With HSE06, we obtain for trigonal Zn3Cd3SeTe5 (space group P3m1, no. 156) (uniaxial strain ε = +3% along [0001]) a lattice constant a of 4.395 Å, a lattice constant c of 22.64 Å, a density of 5.484 g/cm³, a mean distance to the nearest neighbour of 2.705 Å, a shortest distance from Zn to its first shell of neighbours of 2.508 Å and a longest distance from Zn to its first shell of neighbours of 2.705 Å.

With r2SCAN, we obtain for hexagonal GaAl2N3 (gallium aluminum nitride) (space group P63mc, no. 186) (-1% equibiaxial strain in (0001)) a lattice constant a of 3.100 Å, a lattice constant c of 15.25 Å, a density of 4.335 g/cm³, a mean distance to the nearest neighbour of 1.892 Å, a shortest distance from Al to its first shell of neighbours of 1.885 Å and a longest distance from Al to its first shell of neighbours of 1.893 Å.

With r2SCAN, we obtain for tetragonal intermetallic Mg4Zn3Ga (space group P4/mmm, no. 123) (remark: doubtful: the k-mesh, or the interpolation on it, may be too coarse) a lattice constant a of 3.242 Å and a lattice constant c of 13.48 Å.

Calculations on triclinic SrBa3N4I2 (space group P1, no. 1) with r2SCAN yield a lattice constant a of 4.397 Å, a lattice constant b of 7.300 Å, a lattice constant c of 8.607 Å, a density of 5.118 g/cm³ and a mean distance to the nearest neighbour of 2.226 Å.

Calculations on cubic intermetallic NbIr3 (space group Pm-3m, no. 221) with r2SCAN yield a lattice constant a of 3.899 Å, a density of 18.75 g/cm³ and a mean distance to the nearest neighbour of 2.757 Å. Experiment gives it a = 3.893 Å (diffraction) and a density of 18.8 g/cm³ (L12).

Calculations on In3GaN2As2 (space group Cm) with r2SCAN yield a lattice constant a of 12.38 Å, a lattice constant b of 3.850 Å, a lattice constant c of 6.743 Å, a density of 6.195 g/cm³, a mean distance to the nearest neighbour of 2.199 Å and a β of the conventional cell of 99.13 °.

Calculations on monoclinic In4NSbPAs (space group Cm, no. 8) (uniaxial strain ε = +0.75% along [010]) with r2SCAN yield a lattice constant a of 13.72 Å, a lattice constant b of 4.182 Å, a lattice constant c of 7.222 Å, a density of 5.723 g/cm³, a mean distance to the nearest neighbour of 2.424 Å and a shortest distance from P to its first shell of neighbours of 2.552 Å.

With r2SCAN, we obtain for orthorhombic Al6P5As (space group C222, no. 21) a lattice constant a of 5.506 Å, a lattice constant b of 16.51 Å, a lattice constant c of 5.506 Å, a density of 2.599 g/cm³, a mean distance to the nearest neighbour of 2.377 Å and a shortest distance from Al to its first shell of neighbours of 2.371 Å.

With r2SCAN, we obtain for hexagonal Ba3As2P (space group P-62m, no. 189) a lattice constant a of 8.653 Å, a lattice constant c of 6.540 Å, a density of 4.643 g/cm³ and a mean distance to the nearest neighbour of 2.862 Å.

Calculations on monoclinic AlGa2NAs2 (space group Cm, no. 8) with r2SCAN yield a lattice constant a of 6.519 Å, a lattice constant b of 3.748 Å, a lattice constant c of 9.262 Å, a density of 4.848 g/cm³, a mean distance to the nearest neighbour of 2.202 Å and a mean distance from Al to its 4 nearest neighbours of 2.383 Å.

Calculations on CsSbO2 (space group C2/c) with HSE06 yield a lattice constant a of 8.177 Å, a lattice constant b of 10.35 Å, a lattice constant c of 5.568 Å, a density of 4.798 g/cm³, a mean distance to the nearest neighbour of 2.218 Å and a β of the conventional cell of 122.6 °. Experiment gives it a = 8.102, b = 9.772, c = 5.576 Å (single crystal, 293 K, single-crystal X-ray diffraction, on the paper's own axes).

Calculations on niobium with r2SCAN yield a lattice constant a of 3.302 Å, a density of 8.574 g/cm³, a mean distance to the nearest neighbour of 2.859 Å and a shortest distance from Nb to another atom of 2.859 Å. Measurements on it find a = 3.3 Å (body-centred cubic, 300 K, X-ray diffraction) and a density of 8.56 g/cm³ (288 to 293 K).

With r2SCAN, we obtain for triclinic Nb2CuS5O (space group P1, no. 1) (uniaxial strain ε = +1.5% along [010]) a lattice constant a of 4.944 Å, a lattice constant b of 6.128 Å, a lattice constant c of 7.464 Å, a density of 3.659 g/cm³, a mean distance to the nearest neighbour of 2.166 Å and a longest distance from O to its first shell of neighbours of 2.036 Å.

Calculations on trigonal Sc2InN3 (scandium indium nitride) (space group P-3m1, no. 164) (-3.6% equibiaxial strain in (0001)) with r2SCAN yield a lattice constant a of 3.123 Å, a lattice constant c of 7.980 Å, a density of 6.079 g/cm³, a mean distance to the nearest neighbour of 2.225 Å, a shortest distance from Sc to its first shell of neighbours of 2.209 Å and a longest distance from Sc to its first shell of neighbours of 2.234 Å.

Calculations on rhombohedral GeSi9 (space group R3m, no. 160) with r2SCAN yield a lattice constant a of 3.865 Å, a lattice constant c of 47.29 Å, a density of 2.650 g/cm³ and a mean distance to the nearest neighbour of 2.359 Å.

With r2SCAN, we obtain for tetragonal Zr2N2O (space group I4/mmm, no. 139) a lattice constant a of 4.014 Å, a lattice constant c of 11.06 Å, a density of 4.219 g/cm³ and a mean distance to the nearest neighbour of 2.043 Å.

Calculations on BaZn3Ga (space group I4mm) with r2SCAN yield a lattice constant a of 4.516 Å, a lattice constant c of 10.74 Å, a density of 6.112 g/cm³, a mean distance to the nearest neighbour of 2.784 Å and a mean distance from Zn to its 4 nearest neighbours of 2.623 Å.

Calculations on rhombohedral CsKBr2 (cesium potassium bromide) (space group R-3m, no. 166) (at a pressure of 3 GPa) with HSE06 yield a lattice constant a of 4.640 Å, a lattice constant c of 23.51 Å, a density of 3.771 g/cm³, a mean distance to the nearest neighbour of 3.257 Å, a shortest distance from K to its first shell of neighbours of 3.191 Å and a longest distance from K to its first shell of neighbours of 3.191 Å.

With HSE06, we obtain for trigonal Al3GaAs3Sb (space group P3m1, no. 156) (+1.2% equibiaxial strain in (0001)) a lattice constant a of 4.142 Å, a lattice constant c of 13.43 Å, a density of 4.138 g/cm³, a mean distance to the nearest neighbour of 2.495 Å, a shortest distance from Sb to its first shell of neighbours of 2.599 Å and a longest distance from Sb to its first shell of neighbours of 2.666 Å.

With r2SCAN, we obtain for CdN6 (space group C2) (+2.4% uniaxial strain along [100]) a lattice constant a of 14.27 Å, a lattice constant b of 5.401 Å, a lattice constant c of 5.443 Å, a density of 3.204 g/cm³, a mean distance to the nearest neighbour of 1.318 Å and a shortest distance from N to its first shell of neighbours of 1.146 Å. Experiment gives unstrained CdN6 (Pbca) a density of 3.24 g/cm³.

Calculations on tetragonal Pd4CuGaP (palladium copper gallium phosphide) (space group P4/mmm, no. 123) with r2SCAN yield a lattice constant a of 3.923 Å, a lattice constant c of 6.535 Å, a density of 9.739 g/cm³ and a mean distance to the nearest neighbour of 2.505 Å.

With r2SCAN, we obtain for trigonal Zn2SSe (space group P3m1, no. 156) (uniaxial strain ε = +2.25% along [0001]) a lattice constant a of 3.881 Å, a lattice constant c of 6.556 Å, a density of 4.695 g/cm³, a mean distance to the nearest neighbour of 2.379 Å, a shortest distance from S to its first shell of neighbours of 2.358 Å and a longest distance from S to its first shell of neighbours of 2.371 Å.

With HSE06, we obtain for triclinic Tl2SiSe3 (space group P-1, no. 2) (-0.8% equibiaxial strain in (001)) a lattice constant a of 7.061 Å, a lattice constant b of 7.038 Å, a lattice constant c of 8.886 Å, a density of 6.002 g/cm³, a mean distance to the nearest neighbour of 2.548 Å and a shortest distance from Si to its first shell of neighbours of 2.233 Å. As measured, Tl2SiSe3 (P-1) has a = 6.875, b = 6.866, c = 8.731 Å (X-ray diffraction, on the paper's own axes). As measured, unstrained Tl2SiSe3 (triclinic, P-1) has a density of 6.49 g/cm³ (X-ray density).

Calculations on rhombohedral SrBaS2O8 (space group R-3, no. 148) (at a pressure of 5 GPa) with HSE06 yield a lattice constant a of 5.061 Å, a lattice constant c of 22.05 Å, a density of 4.248 g/cm³, a mean distance to the nearest neighbour of 1.667 Å, a shortest distance from Ba to its first shell of neighbours of 2.797 Å and a longest distance from Ba to its first shell of neighbours of 2.934 Å.